MoIr in R-3m, +1.5% biaxial strain in the (0001) plane / GGA-PBE / average volume per atom: 15.4 Å^3/atom; vs experiment: unstrained MoIr (Pmma): volume = 14.64 Å³/atom (diffraction)
tetragonal Al2 Mo1 in #141, 4 GPa / EAM (force field) (remark: doubtful: it relaxed to a cell whose proportions differ from the given one's by over 8%) / average volume per atom: 16.3 Å^3/atom
orthorhombic Al1 As1 In1 P1 in #25 / GGA-PBE / average volume per atom: 25.1 Å^3/atom
GaVGe2 in P63mc / GGA-PBE / average volume per atom: 18.6 Å^3/atom
Sc2Pt8GaSb in R3m, at 3 GPa / PET-OMAD-S (machine-learned potential) / average volume per atom: 17.1 Å^3/atom
LaY3O6 in R3, -0.5% biaxial strain in the (0001) plane / CHGNet 0.3.0 (machine-learned potential) / average volume per atom: 15.6 Å^3/atom
orthorhombic Cd1 Hg2 S5 Zn2 in #44 / PET-MAD-S 1.6 (machine-learned potential) / average volume per atom: 23.1 Å^3/atom
Hf5SiN8 in R-3m, at 10 GPa / MACE-MPA-0 (machine-learned potential) / average volume per atom: 11.8 Å^3/atom
MnAgBr2 in R3m / GGA-PBE / average volume per atom: 25.3 Å^3/atom
tetragonal C2 Co3 Fe3 Zn2 in #99, biaxially strained by +1% in the (001) plane / GGA-PBEsol / average volume per atom: 10.3 Å^3/atom
monoclinic Li1 Nb1 O3 in #14, +3% [010] uniaxial strain / PET-OMat-S (machine-learned potential) / average volume per atom: 12.7 Å^3/atom; vs experiment: unstrained Li1 Nb1 O3 (R3c): volume = 10.62 Å³/atom (293 K, diffraction)
B20 PtAl, 12 GPa / vdW-DF-C09 / average volume per atom: 13.9 Å^3/atom